First-principles data

tetragonal LaFeZn2 (P4/mmm) by WC (remark: not the ground state) -> Fermi velocity averaged over the Fermi surface 2.411 10⁵ m/s, near-E_F spin polarization -48.03 %, maximum local spin moment 2.354 μ_B
hexagonal FeSi (P6_3/mmc), started as wurtzite by PBEsol -> ΔH_f 0.22 eV atom⁻¹; vs measured: FeSi (P213): formation enthalpy = -80.33 kJ/mol (298 K)
trigonal Fe3SSe2 (P-3m1) by LDA -> magnetic moment 0.93 μB per atom
rhombohedral Gd2SeP (R-3m), +1.5% biaxial strain in the (0001) plane, other dimensions held by PBE -> magnetic moment 0.00 μB per atom
zinc-blende ZrC (F-43m) by PET-MAD-S 1.6 (machine-learned potential) -> volume 16.4 Å3/atom; vs measured: ZrC (Fm-3m): volume = 12.98 Å³/atom (298 K, diffraction)
hexagonal Lu3CuS3Te2 (P-62m), +3% biaxial strain in the (10-10) plane, other dimensions held by PBE (remark: doubtful) -> hole effective mass (harmonic mean over directions) 0.769 m₀
tetragonal Ba2TiRuO6 (P4/mmm), +1% biaxial strain in the (100) plane by rSCAN (remark: doubtful) -> magnetic moment 0.20 μB per atom
Sr2CaZr2O7 (I4mm) by SevenNet-0 (machine-learned potential) (remark: without LO-TO splitting) -> top zone-centre optical mode 738 cm-1